Computed values

1. monoclinic C₄H₆Se₄ (P2₁/c, No. 14): rVV10 frequency of the lowest Γ-point optical mode (negative values denote imaginary frequencies) 21.79 1/cm
2. Ti4NbCo5 (P4/mmm), -2.4% biaxial strain in the (100) plane: DFT (PBEsol) (remark: doubtful) DOS within ~0.2 eV of EF 1.101 states/eV per atom, largest single-site spin moment (m_max) 0.000 μ_B, strain energy per atom 3.823 meV atom⁻¹
3. orthorhombic Na₂PdF₃Cl (Amm2, No. 38): TASK electron band mass 1.38 mₑ
4. hexagonal MoPtTe₄ (P6̄m2, No. 187): rev-vdW-DF2 calculated bandgap energy 0.0 eV
5. NiAs-type IrSn: LAK volume 20 Å³/atom [experimental value: volume 19.05 Å³/atom (diffraction)]
6. HgCdSTe (R3m): SG4 (remark: without LO-TO splitting) highest-frequency Γ mode without LO–TO splitting 257 1/cm
7. hexagonal Sc₃IrCu₂Al₃ (P6̄2m, No. 189): vdW-DF DOS within ~0.2 eV of EF 0.926 states/eV per atom
8. orthorhombic LaYScGaC (Pmmm, No. 47), (001) biaxial strain, ε = -1.6%: PET-OMat-S (machine-learned potential) volume 22 Å³/atom